Calculated properties

Formula & Space group & Case & Method & Remark & Result & experimental value \\
\hline
CuInSn & F-43m & (110) surface, 8.9 Å film & DFT (LDA) & doubtful & DOS within ~0.2 eV of E$_F$ 0.325 states/eV per atom & - \\
CrCoPt$_2$ & I4/mmm & (100)-oriented surface, film thickness 3.7 Å & DFT (r2SCAN) & not the ground state & DOS within ~0.2 eV of E$_F$ 1.131 states/eV per atom; spin polarization near E$_F$ -2.37 %; maximum site-projected spin moment 3.850 Bohr magnetons & - \\
Ag4In5 & C2/m & - & DFT-PBEsol & - & E$_{form}$ 0.0 eV/atom & - \\
KMg$_4$Sb$_3$ & P4/mmm & neutral V$_{Sb}$ defect (8-fold site), 32-atom supercell & DFT (LDA) & doubtful & M$_{tot}$ per cell 0.000 Bohr magnetons; maximum site-projected spin moment 0.000 Bohr magnetons & - \\
Sr2Zn3O5 & - & (010) film, about 8 Å thick (on the ordered crystal's own axes), with Cd for the outermost Zn & sX-LDA & - & electron affinity χ 2.9 eV & - \\
Fe$_2$Al$_3$ & I4/mmm & (001)-oriented surface, film thickness 21.4 Å & DFT-PBEsol & - & DOS within ~0.2 eV of E$_F$ 0.855 states/eV per atom; spin polarization near E$_F$ -5.31 %; maximum site-projected spin moment 0.089 Bohr magnetons & - \\
Gd$_2$O$_3$ (gadolinium oxide) & - & (11$\bar{2}$0) thin film, thickness: approx. 7 Å & hybrid DFT (HSE06) & - & magnetic moment 2.8 μB per atom & - \\
ZrSHBr & R3m & freestanding sheet, 2 layers thick & rVV10 & doubtful & ionization potential (IP) 6.9 eV & - \\
BaZnTiSe$_4$ & P4/nbm & (100)-oriented surface, film thickness 4.1 Å & HISS & - & ionization potential (IP) 6.4 eV & - \\
LaHS$_2$ & P2$_1$/m & (100)-oriented surface, film thickness 15.6 Å & HSEsol & - & ionization potential (IP) 6.3 eV & - \\
Zr$_2$VCN$_2$ & P3m1 & Fe$_{V}$ defect, 1 in every 4 substituted & DFT (r2SCAN) & doubtful: it includes the strain energy of another functional's geometry & substitution energy 1.9 eV & - \\
Ir$_2$CoZn & R3m & (11$\bar{2}$0)-oriented surface, film thickness 4.0 Å & DFT (r2SCAN) & - & WF 4.3 eV & - \\
TaRh$_2$ & C2/m & - & DFT-PBEsol & - & volume 15 Å³ per atom & - \\
Mo$_2$SSe$_2$Te & P3m1 & neutral V$_{Mo}$ defect (next to 3 S and 3 Se), 24-atom supercell & DFT (LDA) & doubtful & M$_{tot}$ per cell 0.365 Bohr magnetons; maximum site-projected spin moment 0.025 Bohr magnetons & - \\
FePdNi3 & P-1 & - & EAM (force field) & - & Voigt–Reuss–Hill shear modulus 50.17 GPa; E$_{Hill}$ 135.1 GPa; ν$_{VRH}$ 0.347; polycrystalline longitudinal elastic wave velocity v$_l$ 4.772 km/s; transverse acoustic velocity v$_T$ in polycrystalline form 2.310 km/s; Debye characteristic temperature from elastic data 338.1 K & - \\
Mg$_4$Rh$_5$Ge & P4/mmm & (110)-oriented surface, film thickness 4.3 Å & BLYP & doubtful: it includes the strain energy of another functional's geometry & surface energy σ 1.1 J/m2 & - \\
Mg$_2$SeI$_2$ & R$\bar{3}$m & freestanding sheet, 2 layers thick & r²SCAN+rVV10 & - & CBM effective mass 0.31 mₑ & - \\
VW & P4/nmm & - & PET-OMAD-S (machine-learned potential) & - & volume 14 Å³ per atom & - \\
Li$_2$O (lithium oxide) & P4$_2$/mnm & (001)-oriented surface, film thickness 18.4 Å & hybrid DFT (HSE06) & - & surface energy σ 1.2 J/m2 & - \\
Ti2Ru & Cmcm & (110) surface, 8.9 Å film & DFT (r2SCAN) & - & WF 3.5 eV & - \\
tetragonal molybdenum digermanide & - & Ta$_{Mo}$ defect, 1 in every 9 substituted & hybrid DFT (HSE06) & - & DOS within ~0.4 eV of E$_F$ 0.182 states/eV per atom & - \\
BaW$_2$O$_6$ & C2/m & K$_{Ba}$ defect, 1 in every 4 substituted & hybrid DFT (HSE06) & - & theoretical width of the largest electronic gap close to E$_F$ 1.827 eV; theoretical occupied-unoccupied gap 0.000 eV & - \\
Hf$_2$O & Pnnm & - & DFT (LDA) & - & DOS within ~0.4 eV of E$_F$ 0.387 states/eV per atom & - \\
V$_{10}$Mo & C2/m & (001)-oriented surface, film thickness 5.6 Å & DFT-PBEsol & - & WF 3.8 eV & - \\
Mg2TiAu3 & P4/mmm & - & hybrid DFT (HSE06) & - & DOS within ~0.2 eV of E$_F$ 0.356 states/eV per atom; spin polarization near E$_F$ 2.14 %; maximum site-projected spin moment 0.951 Bohr magnetons & - \\
In4Hf2SnO12 & P1 & - & DFT (r2SCAN) & - & strong-absorption edge at α = 10 × 10⁴ cm⁻¹ 4.254 eV; reflectance at 589 nm 12.86 %; refractive index at 589 nm 2.118; imaginary refractive index (589 nm) 0.000; refractive index at 193 nm 2.347; imaginary refractive index (193 nm) 0.742 & - \\
ScBiSb$_2$Se$_6$ & Cm & freestanding sheet, number of layers: 1 & DFT (LDA) & doubtful & electron affinity χ 4.7 eV & - \\
CsO$_4$Br & I4$_1$/amd & neutral V$_{O}$ defect, 24-atom supercell & hybrid DFT (HSE06) & - & avg. 1NN radial relaxation around the defect (+ outward, − inward) -0.165 angstrom; maximum host-atom displacement 0.463 angstrom & - \\
TaW2MoGe8 & Pm & neutral Ge vacancy (site 5 of 8), 24-atom cell, from the pure elements & PET-OMAD-S (machine-learned potential) & - & formation energy 1.6 eV & - \\
tavorite-type LiFeSO$_4$F & - & neutral V$_{Fe}$ defect (site 1 of 2), 32-atom supercell, referenced to the pure elements & WC & doubtful: it includes the strain energy of another functional's geometry & formation energy 0.2 eV & - \\
Al7As4Sb3 & Cm & neutral As-on-Sb antisite (site 3 of 3), 28-atom cell & rSCAN & - & theoretical width of the largest electronic gap close to E$_F$ 1.077 eV; theoretical occupied-unoccupied gap 1.077 eV & Al7As4Sb3 (alloy, F-43m): band gap 1.64 eV (film, photocurrent spectrum) \\
delafossite CuGaO2 & R-3m & V substituting for Ga, 25% V & PBEsol+U & - & M$_{tot}$ per cell 2 Bohr magnetons; maximum site-projected spin moment 1.866 Bohr magnetons & - \\